## stannite Cu2ZnGeTe4, Mg_Cu, 1 in 8
rMS-RPBEl results
calculated widest gap near the Fermi level: 0.242 eV
calculated gap between filled and empty levels: 0.000 eV

## Sc5Sb4Se [Immm, No. 71], (0 1 0) facet, 8.6 Å film
LDA results
remark: doubtful
density of states within about 0.2 eV of the Fermi level: 0.332 states/eV per atom

## In3As2Sb [P-3m1, No. 164], neutral As_In (next to 6 As), 24-atom cell, from the pure elements
optB86b-vdW results
remark: doubtful: it includes the strain energy of another functional's geometry
defect formation energy: 0.4 eV

## Zr7CN6 [C2/m, No. 12], neutral V_N (site 2 of 3), 42-atom cell
r²SCAN results
density of states within about 0.4 eV of the Fermi level: 0.309 states/eV per atom

## PdCu5 [Cmmm, No. 65]
r2SCAN+SOC results
remark: doubtful: it includes the strain energy of another functional's geometry
energy of formation: -0.1 eV per atom

## BeCdSe2 [I-42d], (110) surface, 4.0 Å film
HLE16 results
calculated smallest direct gap: 3.512 eV

## Zr3GeO8 [I-42m], Ag substituting for Zr (8-fold site), 1 in 6
DD-r2SCANH results
remark: doubtful: the k-mesh, or the interpolation on it, may be too coarse
calculated gap between filled and empty levels: 0.794 eV

## TiAsS4 [P2/m, No. 10], two-dimensional (2D) nanosheet, 1 layer
LDA results
density of states within about 0.2 eV of the Fermi level: 0.425 states/eV per atom

## Mg2CdHgTe4 [I-4, No. 82], neutral V_Mg (site 2 of 2), 32-atom cell
r²SCAN results
calculated widest gap near the Fermi level: 1.545 eV
calculated gap between filled and empty levels: 0.000 eV

## Ga4N3As [Cm, No. 8], Mg_Ga (next to 3 N), 1 in 16
LDA results
remark: doubtful: it includes the strain energy of another functional's geometry
substitution energy: -0.7 eV

## LaSbP2 [Cm, No. 8], (0 1 0) facet, 7.9 Å film
PBEsol results
work function: 4.5 eV

## delta-Pd2Al3
AM05 results
density of states within about 0.4 eV of the Fermi level: 0.237 states/eV per atom

## Pd3Ni [P63/mmc, No. 194], (0001) facet, 4.4 Å film
r²SCAN results
work function: 5.0 eV

## MgPtPd4 [Cmmm, No. 65], (0 1 0) facet, 11.6 Å film
HSE06 results
remark: doubtful: it includes the strain energy of another functional's geometry
surface energy: 1.5 J/m²

## Mn2Au10AlIn [I4/mmm, No. 139]
MACE-MPA-0 (machine-learned potential) results
bulk modulus: 98 GPa

## Sc3SiSe2 [Immm, No. 71], (1 0 0) facet, 7.6 Å film
r²SCAN results
density of states within about 0.2 eV of the Fermi level: 0.495 states/eV per atom

## USbAsO6 [Cm, No. 8], two-dimensional (2D) nanosheet, 2 layers
rVV10 results
remark: doubtful
ionization potential: 5.7 eV

## V3Mo2Rh [P4/mmm], (101) surface, 8.6 Å film
r²SCAN results
work function: 3.6 eV

## Al2S3 [Cm, No. 8]
PBEsol results
remark: doubtful: it relaxed to a cell whose proportions differ from the given one's by over 8%
hole mass (harmonic mean over directions): 1.066 m_e

## B4P3Sb [Amm2, No. 38], neutral F_i, 64-atom cell
r2SCAN+rVV10 results
calculated widest gap near the Fermi level: 0.296 eV
calculated gap between filled and empty levels: 0.000 eV

## Ta4Nb3WIr2 [Amm2]
r²SCAN results
density of states within about 0.4 eV of the Fermi level: 0.585 states/eV per atom
energy of mixing from Ta2W2Ir and Ta2Nb2Ir in the I4/mmm structure: -19.22 meV/atom

## RuAl6 [Cmcm], Hg substituting for Al (site 3 of 3), 1 in 24
PBEsol results
density of states within about 0.4 eV of the Fermi level: 0.278 states/eV per atom

## BaRuV2O8 [P-3m1, No. 164], (10-10) facet, 4.8 Å film
r²SCAN results
mean distance to the nearest neighbour: 1.776 Å
distance between the film's outermost nuclei: 3.022 Å
shortest distance between two atoms: 1.639 Å

## SrCaSiO4 [P21/m, No. 11]
sX-LDA results
calculated widest gap near the Fermi level: 5.911 eV
calculated gap between filled and empty levels: 5.911 eV

## CsCl-type RhIn [Pm-3m, No. 221]
r²SCAN results
lattice constant a: 3.204 Å
density: 10.99 g/cm³
mean distance to the nearest neighbour: 2.775 Å
mean distance from Rh to its 8 nearest neighbours: 2.775 Å
expt.: a = 3.196 Å

## beta-Ge3N4 [P63/m, No. 176], Ti_Ge, 1 in 12
HSE06 results
calculated widest gap near the Fermi level: 3.848 eV
calculated gap between filled and empty levels: 3.848 eV

## scheelite-type CaMoO4 [I41/a], Cr substituting for Mo, 1 in 4
PBEsol results
remark: doubtful: it relaxed to a cell whose proportions differ from the given one's by over 8%
substitution energy: 1.3 eV

## WMoS2Se2 [Pmc21, No. 26], two-dimensional (2D) nanosheet, 2 layers
LDA results
ionization potential: 5.4 eV

## Mg2Al3GaS4Se4 [P1, No. 1]
PBEsol results
mean electronic relative permittivity: 5.398
long-wavelength refractive index (mean over directions): 2.323

## Ca2AgCu2 [C2/c, No. 15]
r2SCAN+rVV10 results
energy of formation: -0.1 eV per atom

## BaCu2S2 [Pnma], neutral Ba vacancy, 40-atom cell, from the pure elements
PET-OMAD-S (machine-learned potential) results
defect formation energy: 4.0 eV

## Y6Au5Sn [Cmmm, No. 65], (0 1 0) facet, 22.8 Å film
r²SCAN results
surface energy: 1.0 J/m²